| compound | space group | theory | remark | result | measured |
|---|---|---|---|---|---|
| rhombohedral TlPtF6 | R-3, rhombohedral | DFT-r2SCAN | - | net spin moment 0.0 μB per atom | - |
| hexagonal CsCaBi | P63/mmc, hexagonal | DFT-r2SCAN | - | net spin moment 0.0 μB per atom | - |
| ZnBe3ReN5 | P21 | GW (G₀W₀@r2SCAN) | - | calculated band-gap energy 2.4 eV | - |
| Rb2HfOF4 | C2/m | r2SCAN+rVV10 | - | calculated smallest direct gap 5.74 eV | - |
| cubic NbAl | Fd-3m, cubic | DFT-PBE | - | formation energy -0.1 eV atom⁻¹ | - |
| cubic NaIrO3 | Fd-3m, cubic | DFT-PBE | - | calculated band-gap energy 0.0 eV | - |
| KAg2FeV2O8 | P-3m1 | r2SCAN+rVV10 | - | maximum local magnetic moment 3.90 μ_B; Js 0.00 T; energy gain of the FM state over the most stable alternative spin configuration -3 meV per magnetic atom | KAg2FeV2O8 (P-3): ordered moment = 3 μB (for Fe, 1.5 K, neutron powder diffraction) |
| monoclinic B4PS3 | P2/m, monoclinic | DFT-HSE06 | - | atomic volume 13 Å³ per atom | - |
| rhombohedral LiAuF6 | R-3c, rhombohedral | DFT-r2SCAN | - | net spin moment 0.0 μB per atom | - |
| hexagonal LaPd3Pt2 | P6222, hexagonal | DFT-r2SCAN | - | net spin moment 0.0 μB per atom | - |
| tetragonal RbKPd2F6 | P4/mmm, tetragonal | r2SCAN linear response | - | width of the magnon spectrum calculated by linear response 378 meV; Weiss temperature from linear-response exchange parameters -1022 K; spin-wave speed c from linear-response exchange parameters 142.8 km/s | - |
| hexagonal NaAgTe | P63/mmc, hexagonal | DFT-r2SCAN | - | net spin moment 0.0 μB per atom | - |
| CoMnVN3 | Cc | DFT-r2SCAN | - | atomic volume 11 Å³ per atom | - |
| EuSc2ThO6 | Pmn21 | DFT-r2SCAN | the magnetic order is undecided | maximum local magnetic moment 6.64 μ_B; Js 0.62 T; energy gain of the FM state over the most stable alternative spin configuration 0.0 meV per magnetic atom | - |
| orthorhombic ScNiAl | Imma, orthorhombic | DFT-r2SCAN | - | net spin moment 0.0 μB per atom | - |
| tetragonal CsRbCr2F6 | I422, tetragonal | r2SCAN+U | - | calculated smallest direct gap 2.36 eV | - |
| orthorhombic AgScZrSe4 | Imma, orthorhombic | DFT-PBE | - | atomic volume 26 Å³ per atom | - |
| tetragonal CaIn2Te4 | I-4, tetragonal | DFT-r2SCAN | - | net spin moment 0.0 μB per atom | - |
| Co2Se3S12 | R3 | DFT-PBE | - | mass density 2.76 g/cc; decomposition energy (negative if stable) 32 meV per atom; cohesive energy 3.32 eV atom⁻¹ | - |
| orthorhombic Hf3SbN | Cmcm, orthorhombic | DFT-r2SCAN | - | net spin moment 0.0 μB per atom | - |
| tetragonal Gd2MgPd2 | P4/mbm, tetragonal | DFT-PBE | - | shear modulus 24.6 GPa; tensile modulus 66 GPa | - |
| cubic Cs2TlRuF6 | Fm-3m, cubic | DFT-r2SCAN | - | shear modulus 14 GPa; tensile modulus 38 GPa | - |
| tetragonal Na2BaSiO4 | I-42m, tetragonal | DFT-r2SCAN | - | atomic volume 14 Å³ per atom | - |
| monoclinic Na3TaSe4 | P21, monoclinic | r2SCAN+rVV10 | - | net spin moment 0.0 μB per atom | - |